Computed values

| crystal | space group | case | functional | remark | volume [Å³/atom] | expt. |
|---|---|---|---|---|---|---|
| CaPdCoP2 | I-4m2 | - | PET-OMat-S (machine-learned potential) | - | 15.6 | - |
| SnGe₂ | No. 187 | (0001)-plane biaxial strain: -1% | PET-MAD-S 1.6+D3(BJ) (machine-learned potential) | - | 26.3 | - |
| Pb3HfTi2O9 | Cmmm | - | DFT-r2SCAN | - | 12.9 | - |
| CoNi3Si8 | Pmmm | - | DFT-PBE | - | 13.2 | - |
| Al₂InPAs₂ | No. 44 | (010)-plane biaxial strain: +2.4% | GFN1-xTB (tight binding) | - | 23.5 | - |
| WMo3S6Se2 | Cm | at 1.5 GPa | GFN1-xTB (tight binding) | doubtful: it relaxed to a cell whose proportions differ from the given one's by over 8% | 17.5 | - |
| SnPbSi3Ge5 | P1 | - | DFT-PBEsol | - | 24.3 | - |
| CaF2-type CoSi₂ | - | at 6 GPa | GFN1-xTB (tight binding) | - | 13.3 | CoSi2 (Fm-3m) at ambient pressure: volume 12.87 Å³/atom (diffraction) |
| thiospinel Co₃S₄ | - | - | PET-MAD-S 1.6 (machine-learned potential) | - | 14.1 | volume 14.84 Å³/atom (diffraction) |
| zincblende ZnS | - | - | DFT (LDA) | - | 18.7 | volume 19.84 Å³/atom (diffraction) |
| rocksalt HfN | No. 225 | (001)-plane biaxial strain: -0.8% | DFT-r2SCAN | - | 11.4 | unstrained HfN (Fm-3m): volume 11.53 Å³/atom (diffraction) |
| Co₃LuB₂ | No. 191 | - | PET-OMat-S (machine-learned potential) | - | 10.6 | volume 10.77 Å³/atom (diffraction) |
| CuSe₃ | No. 123 | - | DFT-PBE | - | 23.4 | - |
| Al₂GaB₃N₆ | No. 38 | at 2 GPa | PBE+D3(BJ) | - | 10.8 | - |
| Al₂Ga₂InSb₅ | No. 8 | (010)-plane biaxial strain: +1.6% | DFT-PBE | - | 32.0 | - |
| In2BSb3 | Imm2 | +2.4% uniaxial strain along [001] | PET-MAD-S 1.6 (machine-learned potential) | - | 28.5 | - |
| Ta2NbSi6 | C222 | at 5 GPa | SevenNet-l3i5 (machine-learned potential) | - | 14.3 | - |
| Zr₂HfN₃ | No. 139 | - | PET-OMat-S (machine-learned potential) | - | 12.0 | - |
| Ga₃As₂Sb | No. 156 | - | PET-OMAD-S (machine-learned potential) | - | 24.6 | - |
| Ga₄SrBaTe₈ | No. 5 | uniaxial strain ε = +1.5% along [001] | PET-OMat-S (machine-learned potential) | - | 35.5 | - |
| NbSnO4 | Cmmm | at 3 GPa | DFT-PBE | - | 12.4 | - |
| Al₄C₂TeSe | No. 160 | - | PET-OMAD-S (machine-learned potential) | - | 17.8 | - |
| NbLuO₄ | No. 115 | at 8 GPa | MACE-MPA-0 (machine-learned potential) | - | 10.8 | - |
| delta-MgB₂H₈ | - | - | MACE-MPA-0 (machine-learned potential) | - | 9.0 | - |
| Sn₂Ag₃Co₃ | No. 25 | (100)-plane biaxial strain: +2% | PET-OMat-S (machine-learned potential) | - | 16.6 | - |
| cubic Laves phase Au₂Na | - | (001)-plane biaxial strain: -0.5% | DFT-r2SCAN | - | 20.1 | unstrained Au2Na (Fd-3m): volume 20.16 Å³/atom (diffraction) |
| AlB₃N₄ | No. 44 | at 6 GPa | PBE+D3(BJ) | - | 9.1 | - |
| Hf4ZrTa5Si6 | P3 | +2.4% biaxial strain in the (0001) plane | PET-OMat-S (machine-learned potential) | - | 18.0 | - |
| ScYN₂ | No. 123 | - | DFT (LDA) | - | 12.5 | - |
| wurtzite GaSb | P63mc | +1% biaxial strain in the (10-10) plane | DFT-r2SCAN | - | 29.1 | - |
| Ga₃In₉Se₆TeS₅ | No. 157 | - | PBE+D3(BJ) | - | 27.6 | - |
| Ga₄PAs₃ | No. 8 | - | PW91 | - | 23.3 | - |